Formula & Symmetry & Case & Method & Remark & Result & measured \\
\hline
GeSi4C5 & I-4 & - & GFN1-xTB (tight binding) & - & bulk modulus 196 GPa & - \\
AsBiGaIn & R3m & - & PBE & doubtful & single-crystal elastic constant C44 19.14 GPa; Poisson's ratio (Voigt–Reuss–Hill average) 0.286; polycrystalline longitudinal sound velocity 3.354 km/s; transverse elastic wave velocity in the polycrystal 1.836 km/s; Debye temperature Θ$_D$ from the average sound velocity 193.4 K & - \\
ordered In$_{0.5}$Ga$_{0.5}$As$_{0.5}$P$_{0.5}$ & Cm & biaxial ε$_∥$ = -2%, (010) plane & PBEsol & - & maximum distance from Ga to its first-shell neighbors 2.489 Å; strain component in the direction normal to (010) 1.433 % & - \\
ordered Hf$_{0.6}$Zr$_{0.4}$N & R$\bar{3}$m & cell parameters taken from Hf$_3$Ti$_2$N$_5$ & PBEsol & - & DOS within ~0.2 eV of E$_F$ 0.292 states/eV per atom & - \\
Li7Mn4CoO12 & C2 & - & r²SCAN & not the ground state & a-axis lattice constant 5.050 Å; b-axis length 8.455 Å; unit cell dimension c 9.577 Å; D$_{calc}$ 4.259 g/cc; average nearest-neighbour interatomic distance 1.950 Å; ∠(a, c) of the conventional cell 98.00 degrees & - \\
Cd$_2$Mg$_3$S$_3$Se$_3$Zn & Cm & +3% uniaxial deformation along [010], cell otherwise fixed & PBE & - & electron band mass 0.16 m₀ & - \\
ordered InSe$_{0.25}$S$_{0.75}$ & Pm & - & HSE03 & - & computed minimum direct band gap 1.992 eV & - \\
B$_2$FeNi & Pmc2$_1$ & uniaxial strain ∥ [100]: -2.25% & PBE & - & average volume per atom 7.9 A^3/atom & - \\
cubic Cs3Sb & Fm-3m & +1.2% uniaxial strain along [110] & PBE & - & electron band mass 0.17 m₀ & - \\
FeAl2B6 & R-3m & - & PBE & - & average volume per atom 8.2 A^3/atom & - \\
HfSi$_2$V & Pmn2$_1$ & - & LDA & - & average volume per atom 14.5 A^3/atom & - \\
AlHf$_4$N$_3$ & P6$_3$/mmc & - & PBEsol & - & D$_{calc}$ 12.19 g/cc; average nearest-neighbour interatomic distance 2.313 Å; a-axis lattice constant 3.164 Å; unit cell dimension c 24.61 Å; mean first-shell distance at the Hf site 2.236 Å & - \\
ordered W$_{0.5}$Mo$_{0.5}$Se$_2$ & P$\bar{6}$m2 & - & GFN1-xTB (tight binding) & - & computed energy band gap 1.10 eV & W0.5Mo0.5Se2 (monolayer, P63/mmc): optical gap = 1.57 eV (monolayer, 300 K, photoluminescence) \\
hafnium diselenide (HfSe$_2$) & - & 2D form & r²SCAN & - & computed energy band gap 1.04 eV & - \\
ordered AlSe$_{0.75}$S$_{0.25}$ & P3m1 & - & PBE+D3 & - & average volume per atom 24.3 A^3/atom & - \\
ordered Na$_{0.5}$Li$_{0.5}$Se & P3m1 & - & SevenNet-l3i5 (machine-learned potential) & - & formation energy per atom -0.84 eV atom⁻¹ & - \\